Computed values

| crystal | space group | case | experiment | functional | remark | result |
|---|---|---|---|---|---|---|
| ruthenium thallium fluoride (RuTlF₆) | #148 | - | - | r2SCAN | - | theoretical widest band gap in the vicinity of the Fermi level 1.583 eV; theoretical HOMO-LUMO gap 1.583 eV |
| GeN₄Si₂ | #11 | substitutional Ga impurity at the Si site (Ga_Si) (site 2 of 2), with 25% gallium | - | DD-r2SCANH | - | theoretical widest band gap in the vicinity of the Fermi level 4.333 eV; theoretical HOMO-LUMO gap 0.000 eV |
| AuO₈RbS₂ | #2 | neutral interstitial Au (Auᵢ), 36-site supercell | - | DD-RSH-CAM | doubtful | theoretical widest band gap in the vicinity of the Fermi level 4.722 eV |
| barium mercury tin sulfide (BaHgSnS₄) | #40 | substitutional Nb impurity at the Sn site (Nb_Sn), 1/4 substitution | undoped BaHgSnS4 (Ama2): band gap = 2.77 eV (powder) | HSE06 | - | theoretical widest band gap in the vicinity of the Fermi level 1.145 eV; theoretical HOMO-LUMO gap 0.925 eV; total spin magnetic moment of the cell 1 μ_B; maximum local spin moment 0.546 μ_B |
| Sr2SnO4 | P42/ncm | Ca substituting for Sr, 1 in 8 | undoped Sr2SnO4 (Cmce): optical gap = 4.6 eV (roughly, at an unstated temperature, by optical absorption) | DD-RSH-CAM | - | theoretical widest band gap in the vicinity of the Fermi level 6.205 eV; theoretical HOMO-LUMO gap 6.205 eV |
| In5NP4 | I-4 | - | - | HSE06 | - | theoretical widest band gap in the vicinity of the Fermi level 0.932 eV; theoretical HOMO-LUMO gap 0.932 eV |
| lanthanum nickel platinum oxide (La₂NiPtO₆) | #12 | substitutional Ga impurity at the Ni site (Ga_Ni), 1/4 substitution | - | r2SCANh | not the ground state; doubtful: the moment doesn't fit the electron count, so bands are partly filled on this k-mesh | theoretical widest band gap in the vicinity of the Fermi level 2.186 eV; theoretical HOMO-LUMO gap 0.000 eV; total spin magnetic moment of the cell 5.5 μ_B; maximum local spin moment 1.669 μ_B |
| Ga6AlP2As5 | Cm | Si substituting for Ga (site 6 of 6), 1 in 12 | - | r2SCAN | - | theoretical widest band gap in the vicinity of the Fermi level 1.331 eV; theoretical HOMO-LUMO gap 0.000 eV |
| Al₃As₃InP | #156 | neutral antisite Al on the In sublattice (Al_In), 32-site supercell | - | DD-RSH-CAM | - | theoretical widest band gap in the vicinity of the Fermi level 2.008 eV; theoretical HOMO-LUMO gap 2.008 eV |
| SSnTe | #5 | - | - | HISS | - | theoretical widest band gap in the vicinity of the Fermi level 2.190 eV; theoretical HOMO-LUMO gap 2.190 eV |
| rubidium potassium niobium oxide (Rb₂KNbO₄) | #121 | substitutional Ba impurity at the K site (Ba_K), 1/4 substitution | - | sX-LDA | - | theoretical widest band gap in the vicinity of the Fermi level 3.928 eV; theoretical HOMO-LUMO gap 0.000 eV |
| AlO₃Y perovskite | - | substitutional Pd impurity at the Al site (Pd_Al), with 25% palladium | - | HSE06 | - | theoretical widest band gap in the vicinity of the Fermi level 2.878 eV; theoretical HOMO-LUMO gap 2.595 eV; total spin magnetic moment of the cell 1 μ_B; maximum local spin moment 0.612 μ_B |
| CdInPS | #160 | substitutional Au impurity at the Cd site (Au_Cd), 1/7 substitution | - | RS-DDH | doubtful: the k-mesh, or the interpolation on it, may be too coarse | theoretical widest band gap in the vicinity of the Fermi level 0.851 eV |
| Ca2Bi2Se5 | P-3m1 | As substituting for Se (next to 3 Bi), 20% As | - | r2SCAN | - | theoretical widest band gap in the vicinity of the Fermi level 0.575 eV; theoretical HOMO-LUMO gap 0.000 eV |
| InGa3Sb4 | R3m | - | Ga0.75In0.25Sb (alloy, F-43m): band gap = 0.5 eV (polycrystal, 300 K, electrical and optical) | HSE06 | - | theoretical widest band gap in the vicinity of the Fermi level 0.367 eV; theoretical HOMO-LUMO gap 0.367 eV |
| Cd3ZnS4 | P3m1 | - | - | HSE06 | - | theoretical widest band gap in the vicinity of the Fermi level 2.269 eV; theoretical HOMO-LUMO gap 2.269 eV |
| Br₉Nb₂S₄Tl₅ | #71 | substitutional I impurity at the Br site (I_Br) (site 1 of 3), with 5.56% iodine | - | DD-RSH-CAM+SOC | doubtful: the k-mesh, or the interpolation on it, may be too coarse | theoretical widest band gap in the vicinity of the Fermi level 3.523 eV; theoretical HOMO-LUMO gap 3.523 eV |
| sodium barium tantalum oxide (NaBa₃TaO₆) | #167 | substitutional Sb impurity at the Ta site (Sb_Ta), 1/4 substitution | - | HSE06 | - | theoretical widest band gap in the vicinity of the Fermi level 5.046 eV; theoretical HOMO-LUMO gap 5.046 eV |
| bismuth vanadium oxide (BiVO₄) | #52 | neutral interstitial O (Oᵢ), 48-site supercell | - | HSE06 | - | theoretical widest band gap in the vicinity of the Fermi level 2.831 eV; theoretical HOMO-LUMO gap 2.831 eV |
| Ag₂In₂SeTe₃ | #5 | - | - | HSE06 | - | theoretical widest band gap in the vicinity of the Fermi level 0.980 eV; theoretical HOMO-LUMO gap 0.980 eV |
| In3GaO6 | R-3 | Zn substituting for Ga (site 2 of 2), 1 in 4 | - | HSE06 | - | theoretical widest band gap in the vicinity of the Fermi level 2.163 eV; theoretical HOMO-LUMO gap 0.483 eV; total spin magnetic moment of the cell 1 μ_B; maximum local spin moment 0.113 μ_B |
| Ag₂CuPS₄ | #82 | substitutional As impurity at the P site (As_P), 1/4 substitution | - | B3LYP | - | theoretical widest band gap in the vicinity of the Fermi level 2.225 eV; theoretical HOMO-LUMO gap 2.225 eV |
| CaGeO₃ wollastonite | #2 | substitutional Au impurity at the Ge site (Au_Ge) (site 2 of 3), 1/6 substitution | - | r2SCAN | - | theoretical widest band gap in the vicinity of the Fermi level 1.786 eV; theoretical HOMO-LUMO gap 0.656 eV |
| Cd₃SeTe₂ | #9 | substitutional Br impurity at the Se site (Br_Se), 1/6 substitution | - | PBEsol | - | theoretical widest band gap in the vicinity of the Fermi level 0.491 eV; theoretical HOMO-LUMO gap 0.000 eV |
| scandium indium aluminum nitride (Sc₃In₂Al₃N₈) | #156 | neutral vacant N site (Vac_N) (next to 3 Al and 1 In), 48-site supercell | - | HSE06 | - | theoretical widest band gap in the vicinity of the Fermi level 1.846 eV; theoretical HOMO-LUMO gap 0.000 eV; total spin magnetic moment of the cell 1 μ_B; maximum local spin moment 0.051 μ_B |
| Mg3Cd3Zn2O8 | Amm2 | neutral Zn-on-Mg antisite (site 3 of 3), 32-atom cell | - | SOGGA11-X | - | theoretical widest band gap in the vicinity of the Fermi level 3.918 eV; theoretical HOMO-LUMO gap 3.918 eV |
| akimotoite (MgO₃Si) | - | - | MgO3Si (enstatite, Pbca): band gap = 8.8 eV (300 K, normal-incidence specular reflectance) | PBEsol+U | - | theoretical widest band gap in the vicinity of the Fermi level 6.091 eV; theoretical HOMO-LUMO gap 6.091 eV |
| potassium manganese chloride (KMnCl₃) | #140 | substitutional S impurity at the Cl site (S_Cl) (2-fold site), 1/24 substitution | - | PBEsol0 | - | theoretical widest band gap in the vicinity of the Fermi level 2.796 eV; theoretical HOMO-LUMO gap 1.924 eV; total spin magnetic moment of the cell 1 μ_B; maximum local spin moment 4.539 μ_B |
| ilmenite-type MgO₃Ti | - | substitutional In impurity at the Mg site (In_Mg), 1/8 substitution | undoped MgO3Ti (geikielite, R-3): band gap = 3.7 eV | BLYP | - | theoretical widest band gap in the vicinity of the Fermi level 3.484 eV; theoretical HOMO-LUMO gap 0.000 eV |
| AsClNbO₅Rb | #129 | substitutional Mo impurity at the Nb site (Mo_Nb), 1/4 substitution | - | HSE06 | - | theoretical widest band gap in the vicinity of the Fermi level 2.910 eV; theoretical HOMO-LUMO gap 2.910 eV; total spin magnetic moment of the cell 1 μ_B; maximum local spin moment 0.497 μ_B |
| GaIn₇S₃Se₅ | #156 | neutral vacant Se site (Vac_Se) (site 2 of 5), 48-site supercell | - | HSE06+D3(BJ) | - | theoretical widest band gap in the vicinity of the Fermi level 1.152 eV; theoretical HOMO-LUMO gap 1.152 eV |
| MgS₄Se₄Zn₇ | #1 | neutral interstitial Se (Seᵢ), 32-site supercell | - | LDA | - | theoretical widest band gap in the vicinity of the Fermi level 1.033 eV; theoretical HOMO-LUMO gap 1.033 eV |